Within PBEsol, L10 NiCu is found to have an electrical resistivity at 300 K of 4.1 micro-ohm cm. Within PET-OMAD-S (machine-learned potential), caesium silver indium chloride double perovskite is found to have an average volume per atom of 28.0 Å³/atom. In experiments on it, the volume is 28.68 Å³/atom (213 K, diffraction).